With HSE06, we obtain for Pt$_{3}$Si [I4/mcm] a volume of 14.6 Å³ per atom. Calculations on chalcopyrite CuBS$_{2}$ ((110)-plane biaxial strain: +3%) with r2SCAN yield an a of 5.026 Å, a c-axis lattice parameter of 9.314 Å, a density ρ of 3.914 g/cm^3, an avg. NN distance r$_{NN}$ of 2.038 Å, a d$_{min}$(B–first shell) of 1.961 Å and a distance from boron to the furthest atom in its first coordination sphere of 1.994 Å. When unstrained CuBS2 (I-42d) is measured, a = 5.044, c = 8.947 Å (powder X-ray diffraction). Calculations on In$_{2}$Te$_{5}$ [I4/m] with PBEsol yield a bulk modulus B of 20 GPa. With optB88-vdW, we obtain for TaNbWZn [I4/mmm] a mean density of states in a window of roughly ±0.4 eV centred on E$_{F}$ of 0.531 states/eV per atom. Calculations on Ca2Zr3O8 [C2/m] with PBE0 yield a θ$_{D}$ from the mean sound velocity of 479.6 K. With r2SCAN+SOC, we obtain for ZrTiSi$_{2}$ [Amm2] a mean density of states in a window of roughly ±0.2 eV centred on E$_{F}$ of 0.309 states/eV per atom and an average v$_{F}$ of 3.915 10⁵ m/s. Calculations on GaAlN2 [P4/mmm] with PBEsol+D3(BJ) yield a volume of 8.7 Å³ per atom. Calculations on CaZr$_{2}$Ni$_{2}$ [I4/mmm] (cell parameters taken from CaZr$_{2}$Ir$_{2}$) with r2SCAN yield a mean density of states in a window of roughly ±0.2 eV centred on E$_{F}$ of 0.703 states/eV per atom. Calculations on Sc$_{2}$TiRuAl$_{2}$ [I4mm] with PBEsol yield a longitudinal sound speed in the polycrystalline material of 6.407 km s⁻¹, a v$_{t}$ (polycrystal) of 3.612 km s⁻¹ and a θ$_{D}$ from the mean sound velocity of 466.7 K. Calculations on Mg$_{2}$PdO$_{4}$ [Cmmm] with PBEsol yield an E$_{f}$ of -1.88 eV/atom. With r2SCAN, we obtain for MnCoPtNi [Pmmm] (+1.5% biaxial strain in the (001) plane) a lowest zone-center optical phonon frequency (negative if imaginary) of 149.5 cm-1. Calculations on Cd$_{3}$PFI$_{2}$ [Pm] with HSE06 (remark: without LO-TO splitting) yield a highest Γ-point phonon frequency of 338 cm-1. With PBEsol, we obtain for Ag$_{3}$In$_{2}$GaS$_{6}$ [C2/m] (remark: doubtful: it relaxed to a cell whose proportions differ from the given one's by over 8%) a relative permittivity ε$_{r}$ (electronic contribution, averaged over directions) of 7.755 and a static refractive index n(0) averaged over directions of 2.785. Calculations on CaNi3Al2 [P6/mmm] (at 4 GPa) with vdW-DF3-opt1 yield a volume of 14.2 Å³ per atom. With LDA, we obtain for Ga2AlAs3 [C2221] a bulk modulus B of 74 GPa. With RS-DDH, we obtain for CsKAuSb [P2$_{1}$/m] (2 GPa) a computed minimum direct energy gap of 1.546 eV. Calculations on Al4Se3S3 [Cm] (+0.5% uniaxial strain along [001]) with optB86b-vdW yield a computed minimum direct energy gap of 1.659 eV. Calculations on Ba$_{2}$SrO$_{3}$ [Immm] with SevenNet-0 (machine-learned potential) yield a bulk modulus B of 68 GPa. With r2SCAN, we obtain for ScPd2Zn3 [P4mm] a lowest zone-center optical phonon frequency (negative if imaginary) of 85.99 cm-1. With r2SCANh+SOC, we obtain for Cu$_{2}$HgSnS$_{4}$ [I$\bar{4}$2m] a computed band-gap energy of 0.53 eV. Experiment gives Cu2HgSnS4 (I-42m) a band gap of 0.9 eV (powder, diffuse reflectance). With r2SCAN, we obtain for Rb$_{2}$GeF$_{2}$Cl$_{4}$ [I4/mmm] a conduction-band effective mass of 0.71 m0. With HSE06, we obtain for Tl$_{2}$SnCd$_{2}$Te$_{4}$ [C2/m] a computed minimum direct energy gap of 1.509 eV. With LDA, we obtain for ZrCu$_{2}$Zn [Fm$\bar{3}$m] a C$_{44}$ of 68.27 GPa, a ν$_{H}$ of 0.355, a longitudinal sound speed in the polycrystalline material of 5.085 km s⁻¹, a v$_{t}$ (polycrystal) of 2.412 km s⁻¹ and a θ$_{D}$ from the mean sound velocity of 336.5 K. With HSE06, we obtain for Rh2PtIn [I4/mmm] (remark: doubtful: it includes the strain energy of another functional's geometry) an E$_{f}$ of -0.32 eV/atom. Calculations on CdZn$_{4}$S$_{2}$Se$_{3}$ [R3m] with MACE-MPA-0+D3(BJ) (machine-learned potential) yield an E$_{f}$ of -0.71 eV/atom. Calculations on Ge2C3 [C2/m] with HSE12 yield a frequency of the highest optical mode at Γ in the computed cell of 977.4 cm-1. Calculations on Ra$_{3}$SrS$_{4}$ [Cmmm] with WC yield a computed band-gap energy of 2.17 eV. With r2SCAN, we obtain for NaFe$_{2}$IO$_{6}$ [R3] a total magnetic moment per atom of 0.00 Bohr magnetons per atom. With GFN1-xTB (tight binding), we obtain for InAl$_{3}$P$_{3}$Bi [P3m1] a lowest zone-center optical phonon frequency (negative if imaginary) of 23.25 cm-1. Calculations on BaLaAgS$_{3}$ [Cmcm] (under uniaxial strain of -1.5% in the [001] direction) with PBEsol (remark: without LO-TO splitting) yield a highest Γ-point phonon frequency of 280 cm-1. Calculations on Sn$_{3}$ZnO$_{4}$ [Amm2] with rVV10 yield a volume of 18.4 Å³ per atom. With SCAN, we obtain for C15 NbCr2 [Fd-3m] (-2.4% uniaxial strain along [110]) a mean density of states in a window of roughly ±0.2 eV centred on E$_{F}$ of 1.029 states/eV per atom.